DFT results

| Compound | Symmetry | System | Method | Result | experiment |
|---|---|---|---|---|---|
| B1 MgTe | - | at 1 gigapascals | MN12-SX | theoretical min. direct gap 3.491 eV | MgTe (F-43m) at ambient pressure: band gap = 3.6 eV |
| epsilon-InSe | - | +2.4% (0001) biaxial strain | r2SCAN+D3(BJ) | theoretical min. direct gap 0.351 eV | unstrained InSe (P-6m2): band gap = 1.31 eV (4 K, near-band-edge photoluminescence peak) |
| PtS2Cl6 | P-1 | at 4 GPa | rVV10 | theoretical min. direct gap 1.522 eV | - |
| trigonal ZnHfN$_{2}$ (zinc hafnium nitride) | P3m1, trigonal | at 5 gigapascals | HSE06 hybrid DFT | theoretical min. direct gap 3.986 eV | - |
| GaGeP | P3m1 | - | DFT-LDA | theoretical min. direct gap 0.868 eV | - |
| Mg2HgZn2S5 | I-4m2 | at 1.5 GPa | HSE06 hybrid DFT | theoretical min. direct gap 2.632 eV | - |
| triclinic AuBiW$_{2}$O$_{8}$ (gold bismuth tungsten oxide) | P$\bar{1}$, triclinic | - | HSE06 hybrid DFT | theoretical min. direct gap 3.116 eV; reciprocal of the direction-averaged inverse hole effective mass 2.634 m_e; VRH shear modulus G 43.05 GPa; Hill-averaged Young's modulus 112.8 GPa; polycrystalline Poisson's ratio ν (Hill average) 0.310; aggregate compressional wave velocity V$_{P}$ 4.197 km s⁻¹ | - |
| cubic N$_{2}$H$_{8}$AtCl | F$\bar{4}$3m, cubic | at 3 gigapascals | r2SCAN meta-GGA | theoretical min. direct gap 4.545 eV | - |